Ni (Fm-3m), (111) surface, 10.0 Å film by PBE (remark: doubtful: it includes the strain energy of another functional's geometry) -> γ_surf 1.88 J/m2 [lab value: Ni (Fm-3m): mean surface energy 1.94 J/m² (at melting point, in vacuum, zero creep)]
4H-SnS2 (P63mc), sheet, 3 layers by LDA -> cleaving energy 0.21 J/m2
MoGeSi (I4mm) by MACE-MPA-0 (machine-learned potential) -> shear modulus (VRH average) 143.7 GPa, E_Hill 344.2 GPa, second-order elastic constant C11 381.8 GPa, second-order elastic constant C12 116.4 GPa, second-order elastic constant C13 84.61 GPa, second-order elastic constant C33 372.0 GPa
ordered AlP0.2As0.6Sb0.2(11-20) surface (R3m, No. 160), 6.1 Å film by r2SCAN -> electron affinity χ 4.95 eV
PdAu (R-3m), Ni substituting for Pd, under +1% of biaxial strain in the (0001) plane ({111} on the underlying cubic axes), 1 in 16 by PBEsol -> substitution energy E_sub 0.53 eV
cubic diamond (C), (111) face, 10.3 Å film, hydrogen-capped by HSE06@PBE -> calculated bandgap energy 3.46 eV [lab value: C (diamond, Fd-3m): band gap 5.47 eV (undoped)]
In6P3SbAs2 (P31m, No. 157) by HSE06 -> calculated bandgap energy 0.62 eV
Si2CN4 (Aea2), neutral Si vacancy, 28-atom cell, from the pure elements by PBEsol -> formation energy 12.07 eV
6H-ZnS, chlorine substituting for sulfur (Cl(S)) (site 2 of 3), 16.7% Cl by PBEsol -> a-axis length 3.785 angstrom, cell length c 19.50 angstrom, average distance from the dopant site to its 4 nearest neighbors 2.620 angstrom, atomic volume change ΔΩ/Ω0 5.033 %
Pb3S2Se(10-10) surface (P-3m1, No. 164), 11.0 Å film by TPSS (remark: doubtful: it includes the strain energy of another functional's geometry) -> γ_surf 0.40 J/m2
TiVO4 (P-421m), (100) surface, 4.6 Å film by WC (remark: doubtful: it includes the strain energy of another functional's geometry) -> γ_surf 0.94 J/m2
Ag2PdSn (Pmmn), (100) surface, 9.4 Å film by LDA (remark: doubtful: it includes the strain energy of another functional's geometry) -> γ_surf 1.21 J/m2
AlInPO5 (P1, No. 1) by r2SCAN+rVV10 (remark: doubtful: it includes the strain energy of another functional's geometry) -> ΔE_mix vs. P-1 In2PO5 and P-1 Al2PO5 -20.66 meV/atom
Cs2O(11-20) surface (R-3m, No. 166), 12.8 Å film by PBE0@PBE -> ionization potential 3.54 eV
ordered GeS0.5Se0.5, sheet by HSE03 -> ionization potential 4.42 eV
C15 CaPt2 (Fd-3m, No. 227) by r2SCAN -> a-axis length 7.660 angstrom [lab value: a = 7.629 Å (C15 Cu2Mg type)]
Mg2SnO4(100) surface (Pbam, No. 55), 13.0 Å film by PBE+D3 -> ionization potential 6.48 eV
ilmenite-type ZnTiO3(11-20) surface, 10.1 Å film by PBEsol -> nearest-neighbor distance averaged over all atoms 1.877 angstrom, distance between the top and bottom atomic planes of the slab 9.547 angstrom, shortest interatomic distance 1.745 angstrom
NbSe2, neutral vacant niobium site (Va(Nb)) in a sheet, under +2.4% of biaxial strain in its plane, 36-atom cell by PBEsol -> E_vac − EF 5.63 eV
zinc-blende GaP(110) surface, 9.6 Å film by PBE+D3 -> electron affinity χ 4.41 eV [lab value: electron affinity 3.74 eV ((110) face, photoemission ionisation energy less the band gap)]
AlCu(001) surface (C2/m, No. 12), 4.3 Å film by LDA -> DOS near EF (about ±0.2 eV) 0.400 states/eV per atom
TaNbC (P3m1, No. 156) by PBE -> a-axis length 3.129 angstrom, cell length c 4.975 angstrom
ZrWC (P3m1, No. 156), manganese substituting for zirconium (Mn(Zr)), 1 in 9 by PBE -> a-axis length 3.119 angstrom, cell length c 5.040 angstrom, average distance from the dopant site to its 3 nearest neighbors 2.156 angstrom, atomic volume change ΔΩ/Ω0 -2.166 %
Sn2PbGeSi4O16 (Cm, No. 8) by HSE06@PBE -> calculated bandgap energy 3.40 eV
ordered Hf0.25Zr0.75O2 (I-42m, No. 121), neutral zirconium self-interstitial (Zr(i)), 24-atom cell, from the pure elements by PET-OMat-S (machine-learned potential) -> formation energy 3.16 eV
rock-salt LiCl(110) surface, 10.7 Å film by PBE+D3 -> calculated smallest valence-to-conduction band gap at the same k-point 5.196 eV [lab value: bulk LiCl (NaCl structure, Fm-3m): band gap 9.5 eV (approximate value)]
Mg3PbO4 (I4mm, No. 107) by LDA (remark: doubtful) -> harmonic mean of the directional hole effective masses 1.605 m_e
Ga3ScAl2N6(10-10) surface (P31m, No. 157), 4.9 Å film by PBE -> γ_surf 1.92 J/m2
HfZrTiN3 (P3m1, No. 156), neutral vacant nitrogen site (Va(N)) (next to 3 Hf and 3 Ti), 24-atom cell by PBE -> DOS near EF (about ±0.4 eV) 0.398 states/eV per atom
HfPtGe2 (Pmn21) by PBEsol -> DOS near EF (about ±0.2 eV) 0.390 states/eV per atom
ScYAlN3 (P3m1, No. 156) by PBE (remark: doubtful: it includes the strain energy of another functional's geometry) -> formation energy per atom -1.44 eV atom⁻¹
SiSn (P3m1), neutral Si-on-Sn antisite (next to 4 Sn), 24-atom cell by LDA -> mean outward displacement of first-shell atoms from the defect site -0.156 angstrom, largest displacement of a host atom 0.213 angstrom